Bi$_4$Cu$_3$Mg$_3$ (space group P$\bar{4}$3m, no. 215) by PET-OMat-S (machine-learned potential) => polycrystalline longitudinal elastic wave velocity v$_l$ 2.605 km s⁻¹, polycrystalline transverse sound velocity 0.522 km s⁻¹, Debye characteristic temperature from elastic data 58.87 K
WTaMoNi5 (space group Cm) by GGA-PBEsol => V/N 12.5 Å^3/atom
Pd$_8$SbP$_2$ (space group C2/m, no. 12), +0.75% equibiaxial strain in (100) by r2SCAN meta-GGA => V/N 15.5 Å^3/atom
NiAs-type niobium(II) sulfide, starting prototype: NiAs by r2SCAN meta-GGA => V/N 15.6 Å^3/atom; vs experimental value: volume 15.42 Å³/atom (diffraction)
CoNbTa$_2$Zr$_2$ (space group C2/m, no. 12), uniaxial strain ε = +1% along [001] by r2SCAN meta-GGA => longest Zr bond length in the first coordination shell 3.385 Å, mean transverse normal strain -0.320 %
ordered Hg$_{0.4}$Mg$_{0.6}$S$_{0.2}$Se$_{0.8}$ (space group R3m, no. 160) by r2SCAN meta-GGA => ΔE$_f$ -0.97 eV atom⁻¹
B$_8$P$_6$SbAs (space group Amm2, no. 38) by r2SCAN meta-GGA => average electron effective mass 0.30 m_0
AlNi$_7$ (space group Fm$\bar{3}$m, no. 225) by SevenNet-0 (machine-learned potential) (remark: without LO-TO splitting) => highest phonon wavenumber at q = 0 (without LO–TO splitting) 324 cm⁻¹
carborundum (space group P6$_3$/mmc, no. 194) by HSEsol => calculated bandgap energy 1.64 eV; vs experimental value: SiC (4H, P63mc): band gap 3.26 eV (below 5 K)
Na2CdBr4 (space group Cmmm), -0.75% uniaxial strain along [001] by mTASK (remark: doubtful) => harmonic mean of the directional hole effective masses 1.894 m_0
BaPtSi (space group P213), on the lattice of BaRhSi by OFR2 => DOS near E$_F$ (about ±0.4 eV) 0.293 states/eV per atom
NiRh$_5$ (space group Cmmm, no. 65), fixed Rh$_5$Pt cell by GGA-PBEsol => polycrystalline longitudinal elastic wave velocity v$_l$ 5.695 km s⁻¹, polycrystalline transverse sound velocity 3.246 km s⁻¹, Debye characteristic temperature from elastic data 448.3 K
ordered HgMnSe$_{0.5}$Te$_{1.5}$ (space group P3m1, no. 156) by r2SCAN meta-GGA => DOS near E$_F$ (about ±0.2 eV) 0.040 states/eV per atom, near-E$_F$ spin polarization 60.00 %, highest spin magnetic moment among all atomic sites 4.449 μ_B
PbCu$_2$RhSc$_4$ (space group R$\bar{3}$m, no. 166) by GGA-PBEsol => V/N 18.2 Å^3/atom
ordered Sn$_{0.25}$Ge$_{0.75}$Se$_{0.75}$Te$_{0.25}$ (space group Pm, no. 6), +2.4% (001) biaxial strain, out-of-plane dimension fixed by r2SCAN meta-GGA => harmonic mean of the directional hole effective masses 0.510 m_0
FeMn$_2$Ca$_3$O$_9$ (space group P3m1, no. 156) by MACE-MPA-0 (machine-learned potential) => min. optical phonon freq. at Γ (imag. as negative) -179.2 cm⁻¹
LaGeNbO6 (space group P-31c) by SevenNet-l3i5 (machine-learned potential) => min. optical phonon freq. at Γ (imag. as negative) 71.42 cm⁻¹
Ni$_2$C (space group P4$_2$/mnm, no. 136) by PBEsol+DMFT => largest long-lived d-shell local moment in the paramagnetic state 0.036 μ_B, largest instantaneous d-electron local moment 1.041 μ_B, mass enhancement m*/m 1.199
C$_{10}$H$_8$BrN$_3$O$_2$ (space group P2$_1$/m, no. 11), -1% equibiaxial strain in (001) by r2SCAN+D3(BJ) (remark: doubtful: the k-points may have missed a band edge, or a crossing of bands) => harmonic mean of the directional hole effective masses 4.709 m_0
ordered ZnS$_{0.5}$Se$_{0.25}$Te$_{0.25}$ (space group Aem2, no. 39) by HSE06 hybrid DFT => calculated bandgap energy 1.96 eV
ordered Sr$_{0.2}$Ca$_{0.8}$Ag (space group P4/mmm, no. 123), -1% equibiaxial strain in (001) by mTASK => calculated bandgap energy 0.00 eV
ZnSnSeTe (space group P2$_1$/m, no. 11) by r2SCAN+rVV10 => harmonic mean of the directional hole effective masses 0.474 m_0
Ga$_3$Zn (space group P4/mmm, no. 123) by GGA-PBEsol => DOS near E$_F$ (about ±0.2 eV) 0.395 states/eV per atom, Fermi-surface average of v$_F$ 11.95 10⁵ m/s
ordered MgHf$_{0.5}$Zr$_{0.5}$RhGa (space group P$\bar{4}$m2, no. 115) by BLYP (remark: doubtful: it includes the strain energy of another functional's geometry) => ΔE$_f$ -0.49 eV atom⁻¹